Formula & Symmetry & System & Method & Remark & Result & measured \\
\hline
Li4RuIrO6 (lithium ruthenium iridium oxide) & C2 & ε_biax = +2.4% in the (010) plane, all other strains zero & DFT (PBE) & - & largest on-site spin moment 1.653 Bohr magnetons; E(ε) − E(0) 5.853 meV per atom; average of the two in-plane principal stresses (tension taken as positive) 4.499 GPa & - \\
TiV2NbO8 & Pm & +2% biaxial strain in the (010) plane & hybrid DFT (HSE06) & - & largest on-site spin moment 1.667 Bohr magnetons & - \\
MnNiCl4 (manganese nickel chloride) & Cmmm & - & PBEsol+U & - & largest on-site spin moment 4.580 Bohr magnetons & - \\
CdNiCl4 (cadmium nickel chloride) & C2/m & under uniaxial strain of +2.4% in the [010] direction, other dimensions fixed & DFT-LDA & - & largest on-site spin moment 1.380 Bohr magnetons; E(ε) − E(0) 3.130 meV per atom; axial stress under uniaxial loading (tensile positive) 2.010 GPa & - \\
CrPCl & - & nanosheet, uniaxial ΔL/L_0 = +3% along the in-plane direction orthogonal to a shortest lattice vector & DFT (PBEsol) & - & largest on-site spin moment 2.158 Bohr magnetons; E(ε) − E(0) 4.890 meV per atom; 2D uniaxial stress σ (positive in tension) 1.538 N/m & - \\
LiCrMn3O8 (lithium chromium manganese oxide) & P-1 & - & DFT (r2SCAN) & - & largest on-site spin moment 2.850 Bohr magnetons & - \\
szomolnokite (H2FeSO5) & C2/c & +1.5% shear strain between [100] and [010] & DFT (PBEsol) & not the ground state & largest on-site spin moment 3.506 Bohr magnetons; E(ε) − E(0) 0.177 meV per atom; shear stress component 0.368 GPa & - \\
europium(II) carbonate & R3m & - & LAK & - & largest on-site spin moment 6.498 Bohr magnetons & - \\
CuNiRh2F12 (copper nickel rhodium fluoride) & P-1 & - & HSEsol & - & largest on-site spin moment 1.759 Bohr magnetons & - \\
AgMn6VO12 (silver manganese vanadium oxide) & R-3 & - & DFT (r2SCAN) & - & largest on-site spin moment 3.820 Bohr magnetons & - \\
manganese thiochromite & C2/m & [010] axis strained uniaxially by +2.4% & PW91+U & - & largest on-site spin moment 4.356 Bohr magnetons & unstrained MnCr2S4 (Fd-3m): ordered moment 4.7 μB (powder, for Mn, 4.2 K, neutron diffraction) \\
Mo2Ni9Ga3 intermetallic & P-3m1 & - & DFT (PBE) & - & largest on-site spin moment 0.000 Bohr magnetons & - \\
barium iron niobate & Amm2 & ↑↓↑↓ spin stacking of (001) planes & DFT (PBE) & - & largest on-site spin moment 3.577 Bohr magnetons; relative energy vs. the run started from ferromagnetic order -96.64 meV per Fe atom & - \\
Gd2SiWO8 & I-4 & - & DFT (PBEsol) & - & largest on-site spin moment 6.788 Bohr magnetons & - \\
Li2Ni2BiO6 & C2221 & - & DFT (r2SCAN) & - & largest on-site spin moment 1.620 Bohr magnetons & - \\
MgFeTe2 (magnesium iron telluride) & P-4m2 & - & hybrid DFT (HSE06) & not the ground state & largest on-site spin moment 3.562 Bohr magnetons & - \\